[DFT (r2SCAN)] Tb2IrZn [P21/m]: mean atomic volume = 22 Å3/atom
[DFT (r2SCAN)] YPb2 [Cmcm]: mean atomic volume = 29 Å3/atom; vs lab value: volume 27.77 Å³/atom (diffraction)
[DFT (PBEsol)] Ti-Zn-In compound Ti2ZnIn [No. 123]: mean atomic volume = 17 Å3/atom
[DFT (PBEsol)] Ho-Ni-Pb compound Ho5NiPb3 [No. 193]: mean atomic volume = 25 Å3/atom
[DFT (r2SCAN)] Sc3Zr3N4 (scandium zirconium nitride) [No. 12]: mean atomic volume = 14 Å3/atom
[DFT (r2SCAN)] Y5SiS4 [No. 87]: mean atomic volume = 22 Å3/atom
[DFT (r2SCAN)] ScTiO (scandium titanium oxide) [No. 74]: mean atomic volume = 14 Å3/atom
[r2SCAN+rVV10] Ca-Ti-Bi compound CaTi3Bi4 [No. 69]: mean atomic volume = 24 Å3/atom
[hybrid DFT (HSE06)] SrCa3O4 [Cmmm]: mean atomic volume = 15 Å3/atom
[r2SCANh] ordered Ba0.8Sr0.2O [No. 87]: mean atomic volume = 20 Å3/atom
[DFT (r2SCAN)] CaCuAs2 (calcium copper arsenide) [No. 62]: mean atomic volume = 20 Å3/atom
[DFT (r2SCAN)] Y-Zn-Sn compound YZnSn [No. 194]: mean atomic volume = 23 Å3/atom